First-principles data

In2HfO5 [Cmcm] by PBEsol -> calculated band gap Eg 2.46 eV
ZrNbN (100) [#129], 8.2 Å thick film by HSE06 -> calculated band gap Eg 0.00 eV
CuPtSb [F-43m], (110) surface, 8.6 Å film by HSEsol -> calculated band gap Eg 0.00 eV
Au6Ag2In (010) [#12], 4.2 Å thick film by HSE06 -> calculated band gap Eg 0.00 eV
Ba2AuS2Br [R-3m] by HSE06 -> calculated band gap Eg 3.48 eV
Sc2Ni2Si (100) [#71], 7.8 Å thick film by LDA -> calculated band gap Eg 0.00 eV
molybdenum diphosphide (100) [#36], 6.2 Å thick film by LDA -> calculated band gap Eg 0.00 eV [expt.: bulk MoP2 (orthorhombic Cmc21): band gap = 0 eV (metallic, no gap)]
alpha-WB [I41/amd] by r2SCAN+SOC -> calculated band gap Eg 0.00 eV [expt.: band gap = 0 eV (a metal, no gap)]
Ga3Al2AsP3Sb [C2] by evGW0@PBEsol -> calculated band gap Eg 1.49 eV
V3Ga2 (100) [#127], 6.5 Å thick film by PBEsol -> calculated band gap Eg 0.00 eV
RbLiCl2 (100) [#129], 11.8 Å thick film by HSE12s (remark: doubtful: the k-points may have missed a band edge, or a crossing of bands) -> calculated band gap Eg 6.24 eV
SrAuAs (11-20) [#187], 8.9 Å thick film by N12-SX -> calculated band gap Eg 0.72 eV